Simulation summary

CdIn4P4Se (space group R3m) / r2SCAN / shear modulus of elasticity 30 GPa / elastic modulus (E) 77 GPa
Sc3AsTe3 (space group I4132), pair: As Te / a learned potential, in random cells that it relaxed and DFT didn't / ordering energy from a machine-learning potential, with cells relaxed by the potential rather than by DFT 95 meV/atom
Zr6C5 (space group C2/m) / r2SCAN / volume 14.3 Å3/atom
1T-VSe2 / r2SCAN+rVV10 / heat of formation -0.84 eV atom⁻¹
SnY3Se2 (space group C2/c) / r2SCAN+rVV10 / magnetic moment per atom 0.00 Bohr magnetons per atom
LiSm2IrO6 (space group P21/c), (10-1) surface / r2SCAN / surface formation energy 1.30 J/m^2
Cd4Ag5Li (02-1) (space group P-1) / the study of adsorption in HSE06+D4 (starting from r2SCAN's structures) / CO adsorption energy (HSE06+D4) -0.50 eV
TlCu3S3 (space group Pm-3n), (211) surface / r2SCAN / work function φ 5.34 eV
TaInMg2O6 (space group R3), ion: Cu, by: interstitial, directions: 1 / a learned potential (on structures that it relaxed and DFT didn't) / MLFF-predicted migration energy Em of Cu_i along the easiest route 0.84 eV
Sr5Ag2 (space group C2/c) / r2SCAN / volume 41.4 Å3/atom
CaB4S7 (space group Pmn21) / r2SCAN / volume 15.8 Å3/atom
Sc2AgS (space group Cmcm) / r2SCAN / calculated energy band gap 0.00 eV
CuPrS2 (space group P21/c) / HSE06 (remark: 4f levels left out) / calculated energy band gap 2.05 eV
MnP-type RhAs / r2SCAN / volume 15.6 Å3/atom; vs measured: volume 15.09 Å³/atom (diffraction)
Bi3LaTe6 (space group R3m) / HSE06 / volume 37.1 Å3/atom
β-AlNaO2 / DD-r2SCANH / calculated energy band gap 8.18 eV
Cu2Ba2S3 (space group C2/m) / r2SCAN / volume 25.9 Å3/atom
Mo2Mg4O9 (space group P-3c1) / r2SCAN / heat of formation -2.54 eV atom⁻¹
Ga2HgTe4 (space group I-42m) / DD-r2SCANH with spin-orbit coupling / calculated energy band gap 0.94 eV
Mo6InSe4S4 (001) (space group P1) / r2SCAN / surface formation energy 0.38 J/m^2
scheelite-type ZnCaF4 (001) / HSE06, as a correction to r2SCAN+rVV10 / ionization energy (HSE06) 10.30 eV / electron affinity (EA) from the HSE06 hybrid functional 2.46 eV
Zn2EuSb2 (10-12) (space group P-3m1) / r2SCAN / r2SCAN E_ads(NH3, molecular) -0.93 eV
monoclinic NiErO3 / r2SCAN+U / volume 10.4 Å3/atom; vs measured: volume 10.52 Å³/atom (diffraction)
InSbS3 (space group Pnma), V_Sb^0 defect, Sb-rich growth conditions / r2SCAN+rVV10 / defect formation enthalpy ΔHf 2.94 eV
AlGaSb2 (space group R3m), Ca_Ga defect / a hydrogen-like model (on r2SCAN's band mass) (remark: a hydrogen-like estimate) / acceptor level above the VBM 0.03 eV / deepest defect transition level, from the nearer of the VBM and CBM 0.03 eV
Ni4Pt4Ga (space group I4/mmm), (301) surface / r2SCAN / work function φ 5.05 eV
HgBi2 (space group P-3m1) / r2SCAN+rVV10 / elongation of the Wulff shape 1 / Wulff shape flatness 1.18 / proportion of the equilibrium particle surface occupied by the dominant facet type 40 % / weighted surface energy γ̄ (Wulff shape) 0.44 J/m^2 / formation energy of a 5 nm nanoparticle 0.170 eV atom⁻¹ / Wulff crystal sphericity 0.94
DyTl (space group Pm-3m), (221) surface / r2SCAN / surface formation energy 0.93 J/m^2
Ni2TaTeSe (001) (space group Pnma), spin-restricted / r2SCAN+rVV10 / surface formation energy 0.20 J/m^2
Hg3Tl2Te4 (space group C2/c), V_Hg^0 defect, Hg-rich growth conditions / r2SCAN+rVV10 / defect formation enthalpy ΔHf 1.12 eV
Nb2ZrC2 (space group R-3m) / r2SCAN / density 7.29 g cm⁻³ / cohesive energy Ec 7.51 eV atom⁻¹ / density of states at the Fermi level 0.227 per eV per atom
Ag2MoBr6 (space group P-31c) / r2SCAN+rVV10 / bulk elastic modulus 39 GPa